DFT results

Compound  Space group  Case  Theory  Remark  Result  measured
Cs$_{2}$SrV$_{4}$O$_{12}$  P4/mmm  substitutional F on the O site (2-fold site), 4.17% F doping  GGA-PBE  -  calculated largest spacing between adjacent energy levels near the Fermi level 2.238 eV; calculated HOMO-LUMO energy gap ΔE$_{HL}$ 0.173 eV  -
rhombohedral GeSe  R3m  -  rev-vdW-DF2  -  V/N 23.1 Å³/atom  GeSe (Pnma): volume 22.91 Å³/atom (diffraction)
cinnabar HgTe(10$\bar{1}$0) slab  -  11.0 Å thick film  GGA-PBE  -  calculated energy gap 0.90 eV  bulk HgTe (F-43m): band gap 0.0 eV (300 K)
Fe$_{6}$Sn$_{2}$GeSi$_{3}$  P$\bar{6}$m2  -  WC  doubtful: it includes the strain energy of another functional's geometry  ΔE$_{mix}$ vs. P$\bar{6}$m2 Fe$_{2}$GeSi and P$\bar{6}$m2 Fe$_{2}$SnSi -19.65 meV per atom  -
MgSn$_{3}$O$_{4}$  I4mm  sheet, 1L  LDA  doubtful  ionization potential 5.55 eV  -
ordered Al$_{0.75}$Ga$_{0.25}$P$_{0.5}$As$_{0.5}$  Pm  -  LDA  -  V/N 21.2 Å³/atom  -
ordered Ga$_{0.5}$Al$_{1.5}$O$_{3}$  R3  neutral Li in an interstitial position, 40-atom cell, μ$_{i}$ = μ$_{i}$(pure element)  GGA-PBEsol  -  formation energy E$_{f}$ 2.19 eV  -
Ti$_{2}$InN  P6$_{3}$/mmc  substitutional O on the N site, 1 out of 8  MACE-MPA-0 (machine-learned potential)  -  energy of substitution -0.93 eV  -